Computed values

crystal; symmetry; system; method; result; experimental value
CeGa2Al2; I4/mmm; (100) surface, 4.2 Å film; DFT-PBE; "mean distance to the nearest neighbour 2.736 Å; distance between the film's outermost nuclei 2.433 Å; shortest distance between two atoms 2.634 Å"; -
Mg4Si3GeN8; P1; -; PET-OMat-S (machine-learned potential); "shear modulus (Hill average) 101.4 GPa; Young's modulus (Hill average) 251.9 GPa; highest zone-centre vibration of the computed cell 900.5 cm⁻¹; energy of mixing from MgGeN2 and MgSiN2 in the Pna21 structure 4.116 meV/atom; Poisson's ratio (Hill average) 0.242; longitudinal speed of sound in a polycrystal 9.352 km/s"; -
BaSi2 (barium silicide); P6/mmm; -; DFT-PBEsol; "lattice constant a 4.099 Å; lattice constant c 5.017 Å"; a = 4.39, c = 4.83 Å (diffraction)
TiCo2Al2; I4mm; -; DFT-PBEsol; "lattice constant a 2.806 Å; lattice constant c 15.82 Å"; -